DFT results

crystal	symmetry	system	experiment	method	remark	calculated direct band gap [eV]
YAlN2	R-3m	-	-	GW (G0W0 from PBEsol)	-	3.075
WMoTe<sub>4</sub>	-	freestanding sheet	-	HSE06 hybrid DFT	-	1.732
MgF<sub>2</sub>	Imma	relaxed from Imma	MgF2 (P42/mnm): band gap = 12.0 eV	DFT-LDA	-	6.272
BaAg<sub>2</sub>S<sub>2</sub>	P-3m1	-3% (10-10) biaxial strain	-	HSE06@PBE	-	2.000
Bi<sub>4</sub>Te<sub>3</sub>SSe<sub>2</sub>	Pm	uniaxial [001] strain of -1%	-	HSE06@PBE	-	0.986
TiO<sub>2</sub>	Fd-3m	+1.5% (001) biaxial strain	unstrained TiO2 (anatase, I41/amd): smallest direct gap = 3.5 eV	DFT (PBE)	-	3.156
TaVSe<sub>5</sub>	Pm	-1% (001) biaxial strain	-	HSE03	-	0.743
In5ScN6	P31m	on the lattice of In5AlN6	-	SCAN	-	1.101
SnGe7Se8	Cm	+1.6% biaxial strain in the (001) plane	-	PBE0@PBE	-	2.338
Janus SnSSe	P3m1	-1.5% (0001) biaxial strain	-	HSE06@PBE	-	2.110
ScGaO3	C2/m	on the lattice of LuGaO3	-	r2SCAN meta-GGA	-	3.579
CuHFCl	R3m	-1% (0001) biaxial strain	-	r²SCAN+D4	-	1.496
SrHfO<sub>3</sub>	Pnma	-	SrHfO3 (Pnma): band gap = 6.1 eV (film, spectroscopic ellipsometry)	DFT (PBE)	-	4.215
Ge<sub>3</sub>Si<sub>3</sub>N<sub>8</sub>	P-6	-	-	HSE06@PBE	-	4.742
Zn<sub>3</sub>InGaO<sub>6</sub>	R3m	uniaxial [0001] strain of +2%	-	DFT (PBE)	-	0.874
α-NaS	-	-	-	PBE+D3(BJ)	-	1.693
Li<sub>2</sub>TaNbO<sub>6</sub>	R-3	uniaxial [0001] strain of -2.4%	-	rSCAN	-	3.409
AgCuCl<sub>2</sub>	P3m1	same cell size and shape as AgCuBr<sub>2</sub>	-	DFT-LDA	-	0.424
LaYGa<sub>2</sub>O<sub>6</sub>	I-42m	-	-	WC	-	3.663
24R-SiC	R3m	+3% shear strain between [1-100] and [0001]	unstrained SiC (3C, F-43m): smallest direct gap = 6.0 eV (298 K)	PBE+D3(BJ)	-	2.774
CaPbTe2	P4/mmm	-	-	HSE06@PBE	-	1.430
AlBN2	Amm2	at 4 GPa	-	HSE06@PBE	-	4.168
CsCl-type RbBr	Pm-3m	-	RbBr (rocksalt, Fm-3m): band gap = 7.4 eV	DFT (PBE)	-	4.032
orthorhombic ZnSb	-	-	-	HSE06@PBE	-	0.914
Ba<sub>2</sub>LaSbO<sub>6</sub>	R-3	applied [1-100]–[11-20] shear of +1.5%	-	DFT (PBEsol)	-	4.029
Ag<sub>2</sub>VNbO<sub>6</sub>	Fm-3m	-	-	HSE06 hybrid DFT	-	1.418
Y<sub>2</sub>CdZrO<sub>6</sub>	P2<sub>1</sub>/c	uniaxial [100] strain of +3%	-	DFT (PBE)	-	1.897
hexagonal GaInO3	P63/mmc	-	GaInO3 (β-Ga2O3 type, C2/m): band gap = 3.3 eV (approximate)	DFT (PBEsol)	-	1.743
TaNbO5	Pm	at 3 GPa	-	r2SCAN meta-GGA	-	2.962
GeSb<sub>2</sub>S<sub>4</sub>	-	freestanding sheet	-	HSE06@PBE	-	0.872
Sb<sub>2</sub>SeTe<sub>2</sub>	-	freestanding sheet	-	HSE06@PBE	doubtful	1.278
Ga<sub>3</sub>AlN<sub>4</sub>	Cm	-2% (010) biaxial strain	Ga3AlN4 (alloy, P63mc): band gap = 3.95 eV (film, 106 nm, 300 K, spectroscopic ellipsometry)	HSE06@PBE	-	3.660